Computed values

## Pb2ClF5 in I4mm
PBEsol results
V/N: 24 Å³/atom

## Nb5V3 in P4/mmm, in the V3Mo5 lattice
OFR2 results
electronic DOS in a window of about ±0.2 eV centered on the Fermi energy: 1.464 states/eV per atom

## Al2AsPSe8 in C2
r2SCAN+D3(BJ) results
remark: doubtful: it relaxed to a cell whose proportions differ from the given one's by over 8%
bulk modulus K: 17 GPa

## Nb5W3 in P4/mmm
PBEsol results
resistivity ρ at 300 K: 8 μΩ-cm

## FeOCl-type zirconium nitride bromide
PET-OMAD-S+D3(BJ) (machine-learned potential) results
Tr(κ_L)/3 at 300 K: 6.121 W/m·K
orientation-averaged phonon thermal conductivity at 300 K for isotopically pure material: 6.196 W/m·K

## RuNb2TiN4 in Pmm2
rVV10 results
electronic DOS in a window of about ±0.2 eV centered on the Fermi energy: 0.402 states/eV per atom

## Ba8Ge2AsP in I4/mmm
r2SCAN results
crystal density: 4.555 g/cc
mean nearest-neighbour (NN) spacing: 3.393 angstrom
unit cell dimension a: 7.904 angstrom
cell parameter along the c axis: 15.75 angstrom
average distance between P and its 8 nearest neighbours: 3.380 angstrom
average distance between As and its 8 nearest neighbours: 3.425 angstrom

## NaAlSe2 in I-42d
r2SCAN results
V/N: 26 Å³/atom
measured: NaAlSe2 (C2/c): volume = 24.88 Å³/atom (diffraction)